Task: estimate the DFT-HSE06 result for potassium incorporated on the strontium sublattice in orthorhombic SrAg2S2 (strontium silver sulfide) (space group Fddd) (1 out of 6) (remark: doubtful: it includes the strain energy of another functional's geometry).
Answer: substitution energy E_sub 3.55 eV

Q: What does r2SCAN+D3(BJ) give for the (100) facet of tetragonal PdIn2 intermetallic (space group I4/mcm) (9.8 Å thick layer)?
A: The DOS near EF (about ±0.2 eV) is 0.363 states/eV per atom.

Task: estimate the DFT-HSE06 result for tellurium incorporated on the iodine sublattice (site 2 of 2) in monoclinic EuLaI4 (europium lanthanum iodide) (space group C2/c) (1 out of 16) (remark: doubtful).
Answer: DOS near EF (about ±0.4 eV) 0.069 states/eV per atom and near-EF spin polarization 2.33 %

Task: estimate the DFT-HSE06 result for monoclinic Sr3Mg2In9 intermetallic (space group C2/m).
Answer: DOS near EF (about ±0.4 eV) 0.343 states/eV per atom

Task: estimate the DFT-HSE06 result for the trigonal ordered K0.5Na0.5GeAs (11-20) surface (space group P3m1) (3.8 Å thick layer).
Answer: average nearest-neighbor distance 2.611 Å, distance between the top and bottom atomic planes of the slab 3.147 Å and shortest interatomic distance 2.374 Å

Task: estimate the OFR2 result for 1T-ZrTe2 (space group P-3m1).
Answer: DOS near EF (about ±0.4 eV) 0.281 states/eV per atom

Q: What does DFT-HSE06 give for Ga substituting for Zn (site 6 of 6) in ZnO (space group P3m1) (1 in 18)?
A: The computed largest gap near EF is 1.713 eV and the computed energy of the lowest unoccupied state relative to the highest occupied state is 0.000 eV.
In the lab, undoped ZnO (phase not stated) shows a band gap of 3.37 eV (bulk literature value).

Task: estimate the r2SCAN+D3(BJ) result for silver incorporated on the magnesium sublattice (site 1 of 4) in tetragonal Mg9In2Sn intermetallic (space group P4/mmm) (1 out of 36).
Answer: DOS near EF (about ±0.4 eV) 0.368 states/eV per atom

Q: What does DFT-r2SCAN give for the (110) facet of tetragonal Hf3Co2Cu intermetallic (space group P4/mmm) (6.7 Å thick layer)?
A: The E_vac − EF is 3.95 eV.

Q: What does DFT-HSE06 give for monoclinic ordered Ga0.6Al0.4As0.6P0.2Sb0.2 (space group C2)?
A: The ρ is 4.528 g cm⁻³, the average nearest-neighbor distance is 2.453 Å, the lattice parameter a is 5.728 Å, the lattice constant b is 28.64 Å, the c-axis length is 5.727 Å and the β angle of the conventional unit cell is 90.02 degrees.

Task: estimate the r2SCAN+D3(BJ)-ATM result for the (010) facet of monoclinic Ba2Cu2BiS5 (barium copper bismuth sulfide) (space group C2/m) (8.1 Å thick layer).
Answer: E_vac − EF 4.58 eV

Task: estimate the r2SCAN+rVV10 result for Se substituting for S (site 3 of 4) in LiMoS2 (space group P-1) (1 in 24).
Answer: substitution energy E_sub 0.65 eV

Q: What does r2SCAN+SOC give for the (110) facet of cubic YPtPdIn intermetallic (space group F-43m) (9.5 Å thick layer)?
A: The computed Eg is 0.00 eV.

Task: estimate the DFT-HSE06 result for the monoclinic ordered Hg0.6Zn0.4Te (100) surface (space group C2) (5.0 Å thick layer).
Answer: E_vac − E_CBM 3.02 eV

Task: estimate the DFT-r2SCAN result for hydrogen incorporated on the oxygen sublattice in TiO2-II (1 out of 32).
Answer: total magnetization of the cell 1 μ_B and largest single-site spin moment (m_max) 0.148 μ_B

Q: What does DFT-HSE06 give for the (110) facet of tetragonal HfMoO4 (hafnium molybdenum oxide) (space group I41/amd) (3.5 Å thick layer)?
A: The total magnetic moment per atom is 0.33 μB per atom.

Task: estimate the DFT-r2SCAN result for the (100) surface of YSc2Sb3 (space group I4/mmm) (4.2 Å film).
Answer: average nearest-neighbor distance 2.861 Å, distance between the top and bottom atomic planes of the slab 2.623 Å and shortest interatomic distance 2.822 Å

Q: What does DFT-r2SCAN give for a neutral vacant silver site in tetragonal CaAg2AlS4 (calcium silver aluminum sulfide) (space group I-42m) (32-atom supercell, elemental reference states)?
A: The defect formation energy is 0.76 eV.

Task: estimate the r2SCAN+rVV10 result for the (010) facet of monoclinic PbCdSn2Te4 (lead cadmium tin telluride) (space group C2/m) (6.6 Å thick layer) (remark: doubtful).
Answer: E_vac − EF 4.45 eV

Task: estimate the GW (G₀W₀@HSE06) result for tellurium incorporated on the sulfur sublattice in tetragonal ordered Cd0.5Zn0.5S0.5Se0.5 (space group P-4m2) (1 out of 8).
Answer: computed largest gap near EF 2.149 eV and computed energy of the lowest unoccupied state relative to the highest occupied state 2.149 eV
In the lab, Cd0.5Zn0.5S0.5Se0.5 (wurtzite, P63mc) shows a band gap of 2.43 eV (film, 300 K, optical transmission).

Q: What does GAM give for a neutral vacant aluminum site (next to 6 Al, 4 Ir and 4 Pt) in tetragonal Ir2PtNiAl4 intermetallic (space group P4mm) (32-atom supercell, elemental reference states)?
A: The defect formation energy is 2.45 eV.

Q: What does DFT-PBEsol give for the (100) facet of monoclinic In3BiSe (indium bismuth selenide) (space group P21/m) (6.5 Å thick layer)?
A: The average nearest-neighbor distance is 2.898 Å, the distance between the top and bottom atomic planes of the slab is 5.202 Å and the shortest interatomic distance is 2.750 Å.

Q: What does rVV10 give for iodine incorporated on the sulfur sublattice in monoclinic In3Se2S (space group C2/m) (1 out of 6)?
A: The substitution energy E_sub is 0.35 eV.

Q: What does PET-OMAD-S (machine-learned potential) give for rhombohedral Sc4HfAl2 intermetallic (space group R-3m)?
A: The formation energy per atom is -0.22 eV/atom.